r2SCAN+D3(BJ) gives PdAgC$_4$N$_4$ in Cmcm a volume per atom of 17 A^3/atom.
HSE12s gives BaPtSn$_2$Si in I4mm a volume per atom of 24 A^3/atom.
DFT-HSE06 predicts that BaCdGa$_2$Al in I$\bar{4}$m2 has a volume per atom of 24 A^3/atom.
PET-MAD-S 1.6 (machine-learned potential) predicts that Cd$_2$PdPtH$_8$ in C2/m has a volume per atom of 10 A^3/atom.
HISS predicts that Ta$_3$W$_5$ in Cmmm has a volume per atom of 16 A^3/atom.
DFT-HSE06 gives MoAu8 in I4/mmm a volume per atom of 18 A^3/atom.
vdW-DF3-opt1 gives NbV$_2$C in Cmcm a volume per atom of 12 A^3/atom.
PBE0-1/3 gives Cd$_2$OS in Pnma a volume per atom of 19 A^3/atom.
PET-OMat-S (machine-learned potential) predicts that HfAl$_2$Mn$_3$ in P4/mmm (remark: doubtful: it relaxed to a cell whose proportions differ from the given one's by over 8%) has a volume per atom of 14 A^3/atom.
DFT-r2SCAN predicts that KLaTe$_2$ in R$\bar{3}$m has a volume per atom of 39 A^3/atom. Experimentally, it has a volume of 38.36 Å³/atom (diffraction).
DFT (LDA) gives PbSnSSe in R3m (+0.8% uniaxial strain along [1-100]) a volume per atom of 25 A^3/atom.
MS0 gives Ba$_2$SeTe in R3m a volume per atom of 40 A^3/atom.